Computed values

SrO2 (Pnma), +1.6% biaxial strain parallel to (001), zero out-of-plane strain | PBEsol | reflectance at 589 nm: 7.878 % | refractive index at 589 nm: 1.780 | extinction coefficient at 589 nm: 0.000 | refractive index at 193 nm: 2.121 | extinction coefficient at 193 nm: 0.272
C20H12F2N4O4 (Cc) | rVV10 (remark: doubtful: the cells may differ in a second way, such as a distortion that only some of them made, so their differences needn't come from the stated change) | mean electron effective mass: 5.09 electron masses
Zr2MoSi2 (C2/m) | PBEsol | elastic Debye temperature: 476.1 K
VO (P4/nmm) | OFR2 | volume: 8.7 Å³ per atom [expt.: VO (Fm-3m): volume = 8.57 Å³/atom (diffraction)]
MgS (P3m1) | PBEsol | volume: 22.5 Å³ per atom [expt.: MgS (Fm-3m): volume = 17.61 Å³/atom (diffraction)]
C2H6O6 (P2_1/c), under 1.5 GPa pressure | DD-RSH-CAM | computed band gap: 8.50 eV
SrAuGe2 (Cmcm), +2% biaxial strain in the (001) plane, other dimensions held | PBEsol | computed band gap: 0.00 eV
Pu2SOF2 (P-4m2) | PBEsol | net magnetic moment: 1.67 μB per atom
In3Ga4AlP8 (Pm) | HSE06 | onset of strong absorption (10 per μm): 3.202 eV | reflectance at 589 nm: 27.68 % | refractive index at 589 nm: 3.220 | extinction coefficient at 589 nm: 0.040 | refractive index at 193 nm: 1.998 | extinction coefficient at 193 nm: 2.967
Ba2CN2Cl2 (C2/m) | r²SCAN | formation energy: -1.86 eV per atom
LaSeH (P-6m2) | MACE-MPA-0+D3(BJ) (machine-learned potential) | formation energy: -1.63 eV per atom
CoOBr (Pmmn) | HSE06 (remark: doubtful: it includes the strain energy of another functional's geometry) | formation energy: -0.90 eV per atom
Y2CoPt (P4/mmm) | r²SCAN | computed band gap: 0.00 eV
chalcopyrite CuGaS2 (I-42d) | PBEsol | hole mass (harmonic mean over directions): 0.315 m_e [expt.: hole mass = 0.69 m_e (single crystal, Hall-effect analysis)]
LaZnGeI (R-3m), under biaxial strain of +3.6% in the (0001) plane | rev-vdW-DF2 | volume: 30.4 Å³ per atom
MgCd2SSe2 (Cm) | PBEsol | hole mass (harmonic mean over directions): 0.323 m_e | shear modulus (Hill average): 15.94 GPa | Young's modulus (Hill average): 43.47 GPa | Poisson's ratio (Hill average): 0.364 | longitudinal speed of sound in a polycrystal: 4.008 km/s